Simulation summary

When MgZn2S3 (I-4m2) (+0.75% shear strain between [001] and [110]) is calculated with DFT-PBEsol, the theoretical minimum vertical band gap is 2.375 eV.
We ran DFT-PBEsol on KCs₂BP₂ (I4/mmm) and found that its theoretical minimum vertical band gap is 1.028 eV.
When KNaCu2Se2 (P-3m1) (-3% biaxial strain in the (0001) plane, other dimensions held) is calculated with DFT-r2SCAN, the theoretical minimum vertical band gap is 0.680 eV.
When ordered Sn₀.₂₅Ge₀.₇₅S₂ (P-4) is calculated with r2SCAN50, the theoretical minimum vertical band gap is 5.961 eV.
When Cs₂PdS₂ (Immm) is calculated with DFT-HSE06, the theoretical minimum vertical band gap is 2.634 eV.
When ScGaAl₂N₄ (Cmmm) (-0.75% uniaxial strain parallel to [100]) is calculated with TM, the theoretical minimum vertical band gap is 2.342 eV.
We ran DFT (LDA) on YAgO₂ (P6₃/mmc) (under 16 GPa) and found that its theoretical minimum vertical band gap is 2.797 eV.
We ran DFT-PBEsol on ordered SnS₁.₅Se₀.₅ (Ima2) ((001) biaxial strain, ε = -2%) and found that its theoretical minimum vertical band gap is 0.519 eV.
We ran B1WC on Sr₂AuAs (R3m) and found that its theoretical minimum vertical band gap is 1.089 eV.
We ran PBE0-1/3 on SrS₂ (Immm) (using the BaS₂ cell parameters) and found that its theoretical minimum vertical band gap is 4.279 eV.
When In₂Ga₂P₃Sb (Cmm2) is calculated with DFT (LDA) (remark: doubtful: the gap is so narrow that the bands may be crossed or inverted), the theoretical minimum vertical band gap is 0.075 eV.
We ran DFT-HSE06 on Cd₃Zn₂STe₄ (Cm) ((010) biaxial strain, ε = -3.6%) and found that its theoretical minimum vertical band gap is 1.674 eV, its strain energy per atom is 20.46 meV/atom and its mean in-plane stress (negative in compression) is -2.990 GPa.
We ran evGW0@PBEsol on BeCd₃S₄ (I-42m) and found that its theoretical minimum vertical band gap is 2.753 eV.
We ran DFT-HSE06 on AlIn₃Si₂S₂ (C2) and found that its theoretical minimum vertical band gap is 1.603 eV.
In the lab, K2ThCu2S4 (C2/m) at ambient pressure shows a band gap of 2.17 eV (optical measurement). When K₂ThCu₂S₄ (C2/m) (under 6 GPa) is calculated with DFT-HSE06, the theoretical minimum vertical band gap is 1.822 eV.
We ran DD-PBE0 on brownmillerite Sr₂In₂O₅ (Ima2) ((100) biaxial strain, ε = +2.4%) and found that its theoretical minimum vertical band gap is 3.094 eV.